Simulation summary

At the r²SCAN level, Sc2PtAuGe2 [P3m1] shows an unscreened plasma energy ħω_pl of 3.8 eV, a root-mean-square Fermi velocity of 0.59 ×10⁶ m/s, a density of states at the Fermi level for both spins of 0.28 per eV per atom, a λ_ep of 0.29, a λ_tr of 0.32 and a phonon energy at which the cumulative transport electron-phonon coupling reaches half its total of 13 meV.

At the r²SCAN level, TmCoSi2 [Cmcm] shows an unscreened plasma energy ħω_pl of 4.9 eV, a root-mean-square Fermi velocity of 0.58 ×10⁶ m/s, a density of states at the Fermi level for both spins of 0.41 per eV per atom, a λ_ep of 0.46, a λ_tr of 0.46 and a phonon energy at which the cumulative transport electron-phonon coupling reaches half its total of 18 meV.

At the r²SCAN level, tetragonal LaRu2As2 [I4/mmm, No. 139] shows an unscreened plasma energy ħω_pl of 4.2 eV, a root-mean-square Fermi velocity of 0.53 ×10⁶ m/s, a density of states at the Fermi level for both spins of 0.47 per eV per atom, a λ_ep of 1.43, a λ_tr of 1.49 and a phonon energy at which the cumulative transport electron-phonon coupling reaches half its total of 4.2 meV.

At the PBEsol+SOC level, BaCa2Ag2Sn2 [R-3m] shows an unscreened plasma energy ħω_pl of 1.6 eV, a root-mean-square Fermi velocity of 0.39 ×10⁶ m/s, an ω_log of 10 meV, a coupling-weighted RMS phonon energy of 13 meV, a λ⟨ω²⟩ of 22 meV² and a λ-weighted median phonon energy of 9.3 meV.

At the r²SCAN level, hexagonal BaAg5 [P6/mmm, No. 191] shows an unscreened plasma energy ħω_pl of 5.2 eV, a root-mean-square Fermi velocity of 0.60 ×10⁶ m/s, a density of states at the Fermi level for both spins of 0.65 per eV per atom, a λ_ep of 0.53, a λ_tr of 0.61 and a phonon energy at which the cumulative transport electron-phonon coupling reaches half its total of 7.9 meV.

According to r²SCAN, hexagonal Sc3Cu3GeSi2 [P-62m, No. 189] has an a-axis plasma energy of 1.8 eV and a c-axis plasma frequency of 2.8 eV.

At the PBEsol+SOC level, tetragonal CaScPt2 [P4/mmm, No. 123] shows an a-axis plasma energy of 6.0 eV and a c-axis plasma frequency of 6.0 eV.

According to PBEsol+SOC, orthorhombic IrIn2 [Fddd, No. 70] has an unscreened plasma energy ħω_pl of 3.8 eV, a root-mean-square Fermi velocity of 0.43 ×10⁶ m/s, a density of states at the Fermi level for both spins of 0.57 per eV per atom, a λ_ep of 0.66, a λ_tr of 0.66 and a phonon energy at which the cumulative transport electron-phonon coupling reaches half its total of 9.0 meV.

At the r²SCAN level, orthorhombic ZrGa2 [Cmmm, No. 65] shows an a-axis plasma energy of 4.6 eV, a plasma frequency along the b axis of 4.5 eV and a c-axis plasma frequency of 3.5 eV.

At the r²SCAN level, Hf2Zr2C3 [C2/m] shows an unscreened plasma energy ħω_pl of 3.7 eV, a root-mean-square Fermi velocity of 0.49 ×10⁶ m/s, an ω_log of 33 meV, a coupling-weighted RMS phonon energy of 46 meV, a λ⟨ω²⟩ of 690 meV² and a λ-weighted median phonon energy of 28 meV.

According to r²SCAN, cubic NiIn2 [Fm-3m, No. 225] has an unscreened plasma energy ħω_pl of 7.8 eV, a root-mean-square Fermi velocity of 1.02 ×10⁶ m/s, a density of states at the Fermi level for both spins of 0.43 per eV per atom, a λ_ep of 0.27, a λ_tr of 0.25 and a phonon energy at which the cumulative transport electron-phonon coupling reaches half its total of 14 meV.

According to r²SCAN, Sc2CoAl4Ge2 [I4/mmm] has an unscreened plasma energy ħω_pl of 3.0 eV, a root-mean-square Fermi velocity of 0.52 ×10⁶ m/s, a density of states at the Fermi level for both spins of 0.22 per eV per atom, a λ_ep of 0.18, a λ_tr of 0.20 and a phonon energy at which the cumulative transport electron-phonon coupling reaches half its total of 23 meV.

According to PBEsol+SOC, hexagonal Nb4GaSnC2 [P-6m2, No. 187] has an unscreened plasma energy ħω_pl of 4.7 eV, a root-mean-square Fermi velocity of 0.52 ×10⁶ m/s, a density of states at the Fermi level for both spins of 0.46 per eV per atom, a λ_ep of 0.48, a λ_tr of 0.50 and a phonon energy at which the cumulative transport electron-phonon coupling reaches half its total of 22 meV.

At the PBEsol+SOC level, tetragonal Sc2Ir5P2 [P4/mmm, No. 123] shows an unscreened plasma energy ħω_pl of 3.2 eV, a root-mean-square Fermi velocity of 0.39 ×10⁶ m/s, an ω_log of 19 meV, a coupling-weighted RMS phonon energy of 25 meV, a λ⟨ω²⟩ of 150 meV² and a λ-weighted median phonon energy of 17 meV.

According to PBEsol+SOC, C15 TaCr2 has an unscreened plasma energy ħω_pl of 3.7 eV, a root-mean-square Fermi velocity of 0.24 ×10⁶ m/s, a density of states at the Fermi level for both spins of 1.20 per eV per atom, a λ_ep of 0.78, a λ_tr of 0.78 and a phonon energy at which the cumulative transport electron-phonon coupling reaches half its total of 24 meV.

At the r²SCAN level, hexagonal Er5Si3 [P63/mcm, No. 193] shows an a-axis plasma energy of 1.9 eV and a c-axis plasma frequency of 2.0 eV.

At the r²SCAN level, tetragonal La2Ni4GeP3 [P-4m2, No. 115] shows an unscreened plasma energy ħω_pl of 3.7 eV, a root-mean-square Fermi velocity of 0.39 ×10⁶ m/s, an ω_log of 14 meV, a coupling-weighted RMS phonon energy of 19 meV, a λ⟨ω²⟩ of 230 meV² and a λ-weighted median phonon energy of 13 meV.

According to PBEsol+SOC, tetragonal BaPdSn3 [I4mm, No. 107] has an unscreened plasma energy ħω_pl of 4.4 eV, a root-mean-square Fermi velocity of 0.75 ×10⁶ m/s, an ω_log of 10 meV, a coupling-weighted RMS phonon energy of 12 meV, a λ⟨ω²⟩ of 50 meV² and a λ-weighted median phonon energy of 10 meV.

According to r²SCAN, V4AlC3 MAX phase [P63/mmc] has an unscreened plasma energy ħω_pl of 2.5 eV, a root-mean-square Fermi velocity of 0.26 ×10⁶ m/s, an ω_log of 37 meV, a coupling-weighted RMS phonon energy of 46 meV, a λ⟨ω²⟩ of 490 meV² and a λ-weighted median phonon energy of 34 meV.

At the r²SCAN level, tetragonal KRh2As2 [I4/mmm, No. 139] shows an unscreened plasma energy ħω_pl of 3.4 eV, a root-mean-square Fermi velocity of 0.57 ×10⁶ m/s, an ω_log of 15 meV, a coupling-weighted RMS phonon energy of 18 meV, a λ⟨ω²⟩ of 84 meV² and a λ-weighted median phonon energy of 17 meV.

According to PBEsol+SOC, tetragonal TaB2 [I41/amd, No. 141] has an unscreened plasma energy ħω_pl of 8.6 eV, a root-mean-square Fermi velocity of 0.92 ×10⁶ m/s, an ω_log of 29 meV, a coupling-weighted RMS phonon energy of 47 meV, a λ⟨ω²⟩ of 1500 meV² and a λ-weighted median phonon energy of 19 meV.

At the r²SCAN level, orthorhombic Tm2AlSi2 [Immm, No. 71] shows an unscreened plasma energy ħω_pl of 4.3 eV, a root-mean-square Fermi velocity of 0.52 ×10⁶ m/s, an ω_log of 21 meV, a coupling-weighted RMS phonon energy of 28 meV, a λ⟨ω²⟩ of 360 meV² and a λ-weighted median phonon energy of 23 meV.

According to r²SCAN, CrB-type ZrAl has an a-axis plasma energy of 6.0 eV, a plasma frequency along the b axis of 3.3 eV and a c-axis plasma frequency of 3.5 eV.

According to r²SCAN, hexagonal YPtP [P-6m2, No. 187] has an unscreened plasma energy ħω_pl of 4.2 eV, a root-mean-square Fermi velocity of 0.61 ×10⁶ m/s, a density of states at the Fermi level for both spins of 0.36 per eV per atom, a λ_ep of 0.41, a λ_tr of 0.44 and a phonon energy at which the cumulative transport electron-phonon coupling reaches half its total of 15 meV.

At the r²SCAN level, LaMgZn2In [I-4m2] shows an unscreened plasma energy ħω_pl of 4.5 eV, a root-mean-square Fermi velocity of 0.62 ×10⁶ m/s, an ω_log of 12 meV, a coupling-weighted RMS phonon energy of 15 meV, a λ⟨ω²⟩ of 78 meV² and a λ-weighted median phonon energy of 12 meV.

At the r²SCAN level, La3Se4 [I-43d] shows an unscreened plasma energy ħω_pl of 2.0 eV, a root-mean-square Fermi velocity of 0.19 ×10⁶ m/s, a density of states at the Fermi level for both spins of 1.18 per eV per atom, a λ_ep of 1.56, a λ_tr of 1.49 and a phonon energy at which the cumulative transport electron-phonon coupling reaches half its total of 9.2 meV. Experiment gives La3Se4 (I-43d) an electron–phonon coupling constant of 0.87 (by McMillan's formula, Tc and heat capacity).

According to r²SCAN, orthorhombic SrNiIn4 [Cmcm, No. 63] has an unscreened plasma energy ħω_pl of 4.9 eV, a root-mean-square Fermi velocity of 0.77 ×10⁶ m/s, a density of states at the Fermi level for both spins of 0.37 per eV per atom, a λ_ep of 0.35, a λ_tr of 0.35 and a phonon energy at which the cumulative transport electron-phonon coupling reaches half its total of 9.8 meV.

According to r²SCAN, tetragonal Ti4MoIr3 [I4/mmm, No. 139] has an a-axis plasma energy of 4.3 eV and a c-axis plasma frequency of 3.1 eV.

At the r²SCAN level, tetragonal NiIrZn2 [P4/mmm, No. 123] shows an unscreened plasma energy ħω_pl of 5.6 eV, a root-mean-square Fermi velocity of 0.73 ×10⁶ m/s, an ω_log of 13 meV, a coupling-weighted RMS phonon energy of 16 meV, a λ⟨ω²⟩ of 30 meV² and a λ-weighted median phonon energy of 13 meV.

At the GGA-PBEsol level, tetragonal FePd6Cu [P4/mmm, No. 123] shows an ω_p for majority-spin electrons of 4.9 eV, a majority-spin electronic density of states N_↑(E_F) of 0.40 per eV per atom, a majority-spin electron–phonon coupling constant λ of 0.19, a majority-spin transport electron-phonon coupling constant of 0.18, a minority-spin plasma energy of 3.1 eV and a minority-spin electronic density of states N_↓(E_F) of 0.68 per eV per atom.

According to r²SCAN, tetragonal TbCo2Si2 [I4/mmm, No. 139] has an unscreened plasma energy ħω_pl of 4.1 eV, a root-mean-square Fermi velocity of 0.47 ×10⁶ m/s, an ω_log of 24 meV, a coupling-weighted RMS phonon energy of 31 meV, a λ⟨ω²⟩ of 170 meV² and a λ-weighted median phonon energy of 25 meV.

According to r²SCAN, B19 WIr [Pmma, No. 51] has an unscreened plasma energy ħω_pl of 6.7 eV, a root-mean-square Fermi velocity of 0.65 ×10⁶ m/s, a density of states at the Fermi level for both spins of 0.60 per eV per atom, a λ_ep of 0.50, a λ_tr of 0.49 and a phonon energy at which the cumulative transport electron-phonon coupling reaches half its total of 18 meV.